First-principles data

InGaTe₂ (space group P3̄m1), two-dimensional (2D) nanosheet, 2-layer slab by HSE06+D3 → E_vac − E_VBM 5.41 eV
HgTeSe2 (space group C2/m), sheet, 2 layers by HSE06+D3 → mean distance to the closest neighbouring atom 2.565 Å, vertical height h between the lowest and highest atoms 6.560 Å, mean interlayer spacing ⟨d⟩ 3.895 Å
Cs₂AgCuBrCl₅ (space group Fmm2) by r²SCAN → crystal density 4.092 g/cc, mean distance to the closest neighbouring atom 2.578 Å, unit-cell parameter a 10.37 Å, lattice parameter b 10.82 Å, lattice parameter c 10.05 Å, mean nearest-neighbor distance dNN(Br) 2.434 Å
GeC₇ (space group Cm) by TPSS → calculated electronic band gap 1.34 eV
Hf₃Ti₂W₃C₄ (space group P3m1) by r2SCAN+SOC → N(E) within ~0.4 eV of EF 0.716 states/eV per atom
Au₈Al (space group I4/mmm), (101) slab, 3.6-Å-thick slab by SevenNet-l3i5 (machine-learned potential) → E_surf 0.81 J/m²
BaRhAl₆ (space group P4/mmm), neutral vacant rhodium site (VRh), supercell size: 32 atoms by optPBE-vdW → N(E) within ~0.4 eV of EF 0.381 states/eV per atom
Y₃Pt₂Ni (space group P2₁/m), neutral antisite platinum on the nickel sublattice (PtNi), supercell size: 24 atoms by vdW-DF3-opt2 → N(E) within ~0.4 eV of EF 0.639 states/eV per atom
Ga₂AlP₃ (space group Pm), neutral vacant aluminum site (VAl) (site 2 of 2), 24-atom cell, μi = μi(pure element) by PET-OMat-S (machine-learned potential) → defect formation enthalpy ΔHf 4.69 eV
MgCu₂SnTe₄ (space group I4̄2m), gallium dopant on a tin site (GaSn), 1 in every 4 substituted by r2SCAN+SOC → energy of substitution -0.45 eV
W₃Si₄ (space group I4/mmm), zinc dopant on a silicon site (ZnSi) (10-fold site), 2.78% Zn-doped by GGA-PBEsol → N(E) within ~0.4 eV of EF 0.234 states/eV per atom
Ru₂Co₃Ni₂ (space group Cm), (010) slab, 8.9-Å-thick slab by MACE-MPA-0 (machine-learned potential) → E_surf 2.54 J/m²
BaPtIn₃ (space group P4/nmm), (100) slab, 9.6-Å-thick slab by r2SCAN+SOC → N(E) within ~0.2 eV of EF 0.562 states/eV per atom
RbLiTeCl₆ (space group P312), (112̄0) slab, 9.9-Å-thick slab by HSE12s → calculated electronic band gap 3.15 eV
Hf₄VS₈Se₂ (space group Cm), two-dimensional (2D) nanosheet, 2-layer slab by r2SCAN+D3(BJ) → magnetization M 0.07 μ_B/atom
Co₂PtTe₆ (space group P3̄1m), (112̄0) slab, 6.7-Å-thick slab by r²SCAN → mean distance to the closest neighbouring atom 2.491 Å, distance between the top and bottom atomic planes of the slab 5.686 Å, minimum interatomic distance 2.453 Å
MgSc3Ru2 (space group P4/mmm), Ni substituting for Ru, 1 in 8 by HSE → N(E) within ~0.4 eV of EF 0.434 states/eV per atom
ZnGeN₂ (space group R3m) by GGA-PBEsol (remark: without LO-TO splitting) → highest phonon wavenumber at q = 0 (without LO–TO splitting) 780 cm^-1; vs experiment: ZnGeN2 (Pna21): highest zone-centre phonon = 785.9 cm⁻¹ (single crystal, polarized micro-Raman)
Ti₅In₆ (space group Immm), (001) slab, 19.8-Å-thick slab by r²SCAN → mean distance to the closest neighbouring atom 2.847 Å, distance between the top and bottom atomic planes of the slab 18.48 Å, minimum interatomic distance 2.797 Å
YFeRuAsP (space group C2) by HSE → calculated electronic band gap 0.00 eV
Chevrel phase CaMo₆Se₈, tellurium dopant on a selenium site (TeSe) (next to 1 Ca and 3 Mo), 1 in every 16 substituted by GGA-PBEsol → N(E) within ~0.4 eV of EF 0.425 states/eV per atom
MnGa₂S₂Se₂ (space group P1), neutral antisite selenium on the sulfur sublattice (SeS) (site 1 of 2), supercell size: 35 atoms by HISS → calculated widest gap in the density of states around EF 3.237 eV, calculated E_LUMO − E_HOMO 3.237 eV, net spin magnetisation per cell 25 Bohr magnetons, largest local spin magnetic moment μ_spin 4.535 Bohr magnetons
Mg₁₄CuAl (space group P6̄m2) by AM05 → N(E) within ~0.4 eV of EF 0.354 states/eV per atom
15R-SiC, tin dopant on a silicon site (SnSi) (site 3 of 5), 1 in every 20 substituted by LDA (remark: doubtful: it includes the strain energy of another functional's geometry) → energy of substitution 3.09 eV